With r2SCAN meta-GGA, we obtain for TiTaAlC [P-3m1] a net magnetic moment of 0.0 μB/atom.
Calculations on MgInF5 [C2/c] with r2SCAN+rVV10, with faces that a learned potential relaxed and DFT didn't yield a formation energy of a 5 nm particle, from slabs that a learned potential relaxed and DFT didn't of -3.191 eV per atom.
In the lab, BiPO4 (P21/c) shows a band gap of 3.87 eV (powder, diffuse reflectance). Calculations on monazite-type bismuth phosphate [P21/c] with HSE06 hybrid DFT yield a theoretical band gap of 5.3 eV.
Calculations on Mg6SeS5 [C2/m] with the study of doping limits (r2SCAN+rVV10, against HSE06's band edges) yield a n-type doping limit below the conduction-band bottom of 0.02 eV, a p-type doping limit above the valence-band top of 0.15 eV and a higher doping limit of 0.15 eV.
Calculations on rock-salt PaAs with r2SCAN+rVV10 yield a bulk modulus of 127 GPa.
With r2SCAN+rVV10, we obtain for BiGa2S4 [P4/nnc] a bulk modulus of 28 GPa.
Calculations on La3Sn2O [Pnma] with r2SCAN meta-GGA yield a bulk modulus of 52 GPa.
Calculations on the (01-12) surface of Y4Te2Se [R-3m] with r2SCAN meta-GGA yield a work function of 3.7 eV.
Calculations on Y17Bi6ScO36 [P1] with r2SCANh yield a net magnetic moment of 0.0 μB/atom.
With r2SCAN meta-GGA, we obtain for Th3IrSe2 [C2/m] a net magnetic moment of 0.0 μB/atom.
With r2SCAN+rVV10, we obtain for Sr2Ir(0001) [P-3m1] a work function of 2.3 eV.
With r2SCAN+rVV10, we obtain for tetragonal yttrium disilicide a net magnetic moment of 0.0 μB/atom.
With r2SCAN meta-GGA, we obtain for Ti2GaGe3(113) [Amm2] a surface energy of 1.3 J/m2.
With r2SCAN meta-GGA, we obtain for L12 CuAu3(110) a surface energy of 1.1 J/m2.
With r2SCAN meta-GGA, we obtain for weberite-type calcium pyroantimonate(010) (against: GaN) (remark: a learned potential puts a cut that couldn't be used 0.31 J/m² lower) a semilocal ionisation energy of 5.26 eV and a semilocal electron affinity of 2.46 eV.
With r2SCAN meta-GGA, we obtain for tetrarooseveltite (bismuth arsenate) (non-spin-polarized) a theoretical band gap of 3.5 eV.